Computed values

Formula; Space group; Case; Theory; Remark; Result; measured
AgCoPd2As2; No. 115; cell parameters taken from RhCoPd2As2; hybrid DFT (HSE06); -; magnetic moment per atom 0.26 μ_B/atom; -
NaAsSe2; No. 166; -; DFT (r2SCAN); -; cell volume per atom 23.0 Å3/atom; NaAsSe2 (Pc): volume 25.47 Å³/atom (100 K, diffraction)
NaAlSbH; No. 186; -; DFT (PBEsol); without LO-TO splitting; ω_max(Γ) 1608 1/cm; -
MgSnTe2; No. 166; at a pressure of 1 GPa; rSCAN; -; N(E) within ~0.2 eV of EF 0.019 states/eV per atom; -